Calculated properties

Formula  Space group  Theory  Result  observed
K2 Mo3 Se6 W3  Pm, #6  r2SCAN meta-GGA  energy of formation -0.74 eV per atom  -
Cl6 Na1 Ta1  P4₂/m, #84  r²SCAN+rVV10  density 3.36 g/cm³; energy above competing phases 12 meV/atom; cohesive energy 3.95 eV/atom  -
Cr1 O4 V1  C2, #5  r²SCAN+U  largest atomic moment 2.39 μB; magnetisation 0.00 T; lead of parallel spins over the best other order -10 meV per magnetic atom  Cr1 O4 V1 (Cmcm): ordered moment 2.1 μB (powder, for Cr, 4.2 K, low-resolution neutron diffraction)
Nb6 Rh1 Sn1  Pm-3, #200  DFT (PBE)  net moment 0.00 μB per atom  -
gamma′-Co₄N  -  r2SCAN meta-GGA  largest atomic moment 2.15 μB; magnetisation 1.58 T; size of the spin polarisation at Fermi level 78 %; lead of parallel spins over the best other order 120 meV per magnetic atom  Co4N (Pm-3m): ordered moment 1.48 μB (film, for Co, 300 K, XMCD)
N1 O3 W1 Y1  Pc, #7  r²SCAN+rVV10  volume 12.2 Å³ per atom  -
Cs2Ba9Se9  I4/mmm  r2SCAN meta-GGA  volume 42.7 Å³ per atom  -
Ga1 Pd3  I4/mcm, #140  DFT (PBE)  net moment 0.00 μB per atom  -
CdI2-type FeBr₂  -  HSE06 hybrid DFT  calculated least direct gap 3.58 eV  -
Al1 Mg1 Ni1 Sc1  C2/m, #12  r2SCAN meta-GGA  net moment 0.00 μB per atom  -
Dy3 In14 Mo4 S32  R3m, #160  r2SCAN meta-GGA  energy of formation -0.98 eV per atom  -
YFe2Si2  I4/mmm  r2SCAN meta-GGA  energy of formation -0.58 eV per atom  -